Within rVV10, Ir substituting for Rh (5-fold site) in HfRh6Si4 (P-6m2) (1 in 18) (remark: doubtful: it includes the strain energy of another functional's geometry) is found to have a substitution energy of 0.24 eV.

A S dopant on a Se site (SSe) (next to 1 Ir and 2 Sn) in monoclinic IrSnSe$_4$ (C2/m) (1-in-24 replacement) was studied in r²SCAN+D3(BJ), where its lattice constant a equals 11.50 Å, its lattice constant b equals 3.707 Å, its lattice constant c equals 6.635 Å, its mean distance from the doped site to its 3 nearest neighbours equals 2.514 Å and its change in volume per atom equals -0.496 %.

Within HSE06 hybrid DFT, tetragonal Ba$_2$Au$_5$Ga (I4mm) is found to have a density of states within about 0.2 eV of the Fermi level of 0.358 states/eV per atom.

Within r2SCAN meta-GGA, a Bi dopant on a Nb site (BiNb) (site 1 of 2) in orthorhombic TaNb$_3$N$_4$ (Imm2) (Bi doping level: 8.33%) is found to have a lattice constant a of 2.968 Å, a lattice constant b of 11.65 Å, a lattice constant c of 5.145 Å, a mean distance from the doped site to its 6 nearest neighbours of 2.421 Å and a change in volume per atom of 2.441 %.

A Nb dopant on a Ti site (NbTi) (site 2 of 3) in tetragonal Ti$_5$Cu$_3$ (P4/mmm) (1-in-20 replacement) was studied in r²SCAN+rVV10, where its substitution energy equals 0.38 eV.

Within PET-OMAD-S (machine-learned potential), orthorhombic Sr$_3$Pd$_3$Ga$_2$Sn (Amm2) is found to have a bulk modulus of 62 GPa.

The (001) surface of Pb3SeTe2 (Immm) (13.4 Å film) was studied in r2SCAN meta-GGA, where its mean distance to the nearest neighbour equals 3.023 Å, its distance between the film's outermost nuclei equals 11.68 Å and its shortest distance between two atoms equals 2.897 Å.

Within HSEsol, Cl substituting for Se (site 1 of 6) in TaMo3Se6Te2 (P3m1) (1 in 18) is found to have a largest spin moment on one atom of 0.453 μB.

Nb2WCo4Ag (Pmmm) was studied in GGA-PBEsol, where its volume equals 13.2 Å³ per atom.

Within optPBE-vdW, tetragonal Sn$_3$Te (P4/mmm) is found to have a density of states within about 0.4 eV of the Fermi level of 0.449 states/eV per atom.

Within SevenNet-l3i5 (machine-learned potential), the neutral O interstitial (O$_{i}$) in rhombohedral Mg$_4$AuSn (R$\bar{3}$m) (vs. pure elements, 24 atoms/cell) is found to have a formation energy of -3.01 eV.

Within MS-PBEl, triclinic CuClI (P$\bar{1}$) is found to have a density of states within about 0.2 eV of the Fermi level of 0.565 states/eV per atom.

Within HISS, a (001)-oriented monoclinic MgSnSi$_2$O$_6$ surface (C2/c) (5.1 Å thick film) (remark: doubtful: it includes the strain energy of another functional's geometry) is found to have a surface energy of 0.65 J/m².

The (001) surface of HfTiN (C2/m) (9.7 Å film) was studied in GGA-PBEsol, where its surface energy equals 2.12 J/m².

a (110)-oriented tetragonal Pt$_2$AuZn$_3$ surface (P4/mmm) (6.0 Å thick film) was studied in r2SCAN meta-GGA, where its surface energy equals 1.47 J/m².

Within HSE06 hybrid DFT, Y3MnAlS7 (P63) is found to have a net spin moment of the cell of 10 μB and a largest spin moment on one atom of 4.458 μB.

a (001)-oriented orthorhombic TiTaMo$_2$ surface (Cmcm) (9.0 Å thick film) was studied in GGA-PBEsol, where its density of states within about 0.2 eV of the Fermi level equals 0.987 states/eV per atom.

Within HSE06 hybrid DFT, a neutral Te vacancy (next to 3 Cd and 1 Hg) in Cd5HgS4Te2 (P1) (24-atom cell, from the pure elements) (remark: doubtful: it includes the strain energy of another functional's geometry) is found to have a formation energy of 1.48 eV.

a (11$\bar{2}$0)-oriented hexagonal YCuSi surface (P$\bar{6}$m2) (4.1 Å thick film) was studied in GGA-PBEsol, where its surface energy equals 1.75 J/m².

rhombohedral Ni$_3$CdO$_7$ (R$\bar{3}$) was studied in DD-RSH-CAM, where its calculated band gap equals 3.09 eV.

Within DFT-LDA, a (010)-oriented monoclinic Ga$_2$AlP$_3$ surface (Cc) (11.6 Å thick film) is found to have an ionization energy of 5.54 eV.

Within HSE06 hybrid DFT, a (010)-oriented orthorhombic SrN$_6$ surface (Fddd) (8.6 Å thick film) is found to have an electron affinity of 1.49 eV.

a (010)-oriented monoclinic scandium orthoniobate surface (C2/c) (10.5 Å thick film) was studied in HSE06 hybrid DFT (remark: doubtful: the cells may differ in a second way, such as a distortion that only some of them made, so their differences needn't come from the stated change), where its calculated smallest direct gap equals 5.014 eV. As measured, bulk ScNbO4 (monoclinic wolframite-type, P2/c) has a band gap of 4.8 eV (powder, UV-vis diffuse reflectance).

Within GGA-PBEsol, a Na dopant on a Zr site (NaZr) (site 1 of 2) in tetragonal HfZr$_4$Co$_5$ (P4/mmm) (1-in-16 replacement) (remark: doubtful) is found to have a net spin moment of the cell of 11.38 μB and a largest spin moment on one atom of 0.793 μB.

The (001) surface of RuN2 (Pnnm) (6.7 Å film) was studied in r2SCAN meta-GGA, where its density of states within about 0.2 eV of the Fermi level equals 0.386 states/eV per atom.

Within PET-OMAD-S (machine-learned potential), the neutral vanadium vacancy (Vac$_{V}$) (next to 6 Ga and 6 V) in tetragonal V$_5$Ga$_3$ (I$\bar{4}$m2) (32-atom simulation cell, V-rich chemical potentials) is found to have a formation energy of 1.50 eV.

a (100)-oriented monoclinic Nb$_5$V surface (C2/m) (4.8 Å thick film) was studied in r2SCAN meta-GGA, where its calculated band gap equals 0.00 eV.

cubic Na$_5$Li$_3$ (Im$\bar{3}$m) was studied in AM05, where its volume equals 30.5 Å³ per atom.

A Ca dopant on an Y site (CaY) in monoclinic YInAlN$_3$ (P2$_1$) (1-in-6 replacement) was studied in r2SCAN meta-GGA, where its net spin moment of the cell equals 1 μB and its largest spin moment on one atom equals 0.382 μB.

Within r2SCAN meta-GGA, CrHfCN (P4/mmm) is found to have a density of states within about 0.4 eV of the Fermi level of 0.144 states/eV per atom and a largest spin moment on one atom of 2.637 μB.

Within GGA-PBEsol, the neutral Se vacancy (VSe) (site 3 of 3) in trigonal HgZn$_5$Se$_3$Te$_3$ (P3m1) (36-atom simulation cell) is found to have a calculated widest gap near the Fermi level of 0.280 eV and a calculated gap between filled and empty levels of 0.280 eV.

Within MS-PBEl, O substituting for N in Zr4PN2 (Cmcm) (1 in 8) is found to have a density of states within about 0.4 eV of the Fermi level of 0.453 states/eV per atom.